[DFT-r2SCAN] fluorite-type PtSn₂: volume = 23 Å³ per atom [measured: volume = 22.19 Å³/atom (diffraction)]